Calculated properties

Within PBE+D3(BJ), LaAsO4 (lanthanum orthoarsenate) (I41/amd) (under an applied pressure of 16 GPa) is found to have a calculated lowest direct bandgap of 4.184 eV.

Within PBEsol0, Rb2MoO4 (C2/m) (+2.25% uniaxial strain along [100]) is found to have a calculated lowest direct bandgap of 6.767 eV.

Within PBE0@PBE, Sr2ZrSnO6 (I4/m) (+0.75% biaxial strain parallel to (001)) is found to have a calculated lowest direct bandgap of 6.713 eV.

Within GLLB-SC, SiWO5 (Pm) (ε_biax = +1.5% in the (001) plane, all other strains zero) is found to have a calculated lowest direct bandgap of 4.166 eV.

Si2GeSn (Pmm2) (-2.4% biaxial strain in the (001) plane) was studied in PBE0, where its calculated lowest direct bandgap equals 1.589 eV.

LiSbO2 (P4mm) (-0.8% uniaxial strain along [110]) was studied in LDA, where its calculated lowest direct bandgap equals 1.758 eV.

Sr3BPO3 (P63/mmc) was studied in HSE, where its calculated lowest direct bandgap equals 3.222 eV.

Al3SbAs2 (P3m1) was studied in HSE06@PBE, where its calculated lowest direct bandgap equals 1.359 eV.

Pb2ZrTiO6 (lead zirconate titanate 50/50) (R3m) was studied in GGA-PBEsol, where its calculated lowest direct bandgap equals 2.708 eV.

Within HSE06@PBE, InAlPAs (Pm) is found to have a calculated lowest direct bandgap of 1.798 eV.

Within r²SCAN+rVV10, BN (boron nitride) (P-6m2) is found to have a calculated lowest direct bandgap of 5.089 eV. Measurements on BN (hexagonal (layered), P63/mmc) find a smallest direct gap of 6.42 eV (film, 300 K, photocurrent excitation spectroscopy).

Within HSE06@PBE, SrAgSF (P4/nmm) (-1.2% uniaxial strain along [001]) is found to have a calculated lowest direct bandgap of 2.396 eV.

Zn2SSe (P3m1) was studied in HSE06@PBE, where its calculated lowest direct bandgap equals 2.584 eV.

Within HSE, La2HfN2S2 (P-6m2) is found to have a calculated lowest direct bandgap of 0.924 eV.

Within HSE06@PBE, Y4Ga3BN8 (Pm) is found to have a calculated lowest direct bandgap of 1.502 eV.

Li2CdZnF6 (R3) was studied in vdW-DF2, where its calculated lowest direct bandgap equals 3.965 eV.